Calculated properties

trigonal Co₂PdTe₆ (P3̄1m) was studied in r2SCAN+rVV10, where its calculated energy gap equals 0.00 eV. orthorhombic Sc₄PdGa₃ (Pmm2) was studied in r2SCAN, where its calculated energy gap equals 0.00 eV. Within GW (G0W0@r2SCAN), monoclinic BaZr(AsO₄)₂ (C2/m) is found to have a calculated energy gap of 6.96 eV. monoclinic Li₂CeThTe₄ (P2/m) was studied in HSE06, where its calculated energy gap equals 0.00 eV. cubic K₂InNpO₆ (Fm3̄m) was studied in HSE06, where its calculated energy gap equals 2.86 eV. cubic copper(I) arsenide (Cu₃As) (Pm3̄m) was studied in HSE06, where its calculated energy gap equals 0.00 eV. C15H17F2NO (P-1) was studied in r2SCAN+rVV10, where its calculated energy gap equals 3.57 eV. Within r2SCAN, orthorhombic Er₂Ni₃Si₅ (Ibam) (remark: 4f levels left out) is found to have a calculated energy gap of 0.00 eV. cubic potassium hexabromotellurate(IV) was studied in HSE06, where its calculated energy gap equals 2.37 eV. In experiments on K2TeBr6 (P21/c), the optical gap is 2.17 eV (optical). Within r2SCAN, tetragonal Ba₂SbO₂Se₂ (I4/mmm) is found to have a calculated energy gap of 0.00 eV. C12H18O5 (P-1) was studied in r2SCAN+rVV10, where its calculated energy gap equals 3.22 eV. monoclinic K₂Li₂NpS₄ (C2/m) was studied in HSE06, where its calculated energy gap equals 2.59 eV.